Simulation summary

AuMoPt2 (No. 123), using the MoPt2Cu cell parameters; DFT-PBEsol; density of states within about 0.2 eV of the Fermi energy 0.515 states/eV per atom; Fermi-surface average of v_F 5.394 10⁵ m/s
Al6Ga3Hf2Zr (No. 69), +1.6% equibiaxial strain in (001); DFT (r2SCAN); volume per atom 17.7 Å3/atom
AgC2Rb (No. 123); DFT (r2SCAN); static relative permittivity 5.6
CN2OZr4 (No. 10); DFT (r2SCAN); ρ 7.077 g/cc; nearest-neighbor distance averaged over all atoms 2.278 angstrom; lattice constant a 5.640 angstrom; unit cell dimension b 3.269 angstrom; c-axis lattice parameter 5.681 angstrom; angle between the a and c axes of the conventional cell 109.4 degrees
Na5CuSb2 (R-3m); DFT (r2SCAN); volume per atom 26.5 Å3/atom
WZn7 (No. 225); DFT-PBEsol; volume per atom 14.1 Å3/atom
O6Sc2Sr3 (No. 139), -1.2% equibiaxial strain in (001); DFT (r2SCAN); lowest zone-centre optic mode frequency (negative when imaginary) 75.09 cm⁻¹; average ε_∞ 3.748; zero-frequency electronic refractive index (directional average) 1.936; double refraction (n_e − n_o) -0.013
Be3O4Zn (No. 121); DFT-PBEsol; lowest zone-centre optic mode frequency (negative when imaginary) 244.2 cm⁻¹; κ_l,avg (300 K) 41.60 W/(m·K); κ_L perpendicular to c at 300 K 41.32 W/(m·K); c-axis component of the lattice thermal conductivity tensor at 300 K 42.15 W/(m·K); κ_l,avg (300 K, no isotope scattering) 43.88 W/(m·K)
NaCl-type thallium monoiodide; DFT (r2SCAN); volume per atom 43.8 Å3/atom; vs observed: TlI (Pm-3m): volume 36.99 Å³/atom (diffraction)
ordered Al0.5In0.5Sc (No. 47); WC; calculated E_g 0.00 eV
Ba2FLaO3 (No. 129); DFT (r2SCAN); lowest zone-centre optic mode frequency (negative when imaginary) -102.6 cm⁻¹; average ε_∞ 3.502; zero-frequency electronic refractive index (directional average) 1.871; double refraction (n_e − n_o) -0.029
ordered AlP0.8As0.2 (No. 44); PET-OMat-S+D3(BJ) (machine-learned potential); bulk modulus 85 GPa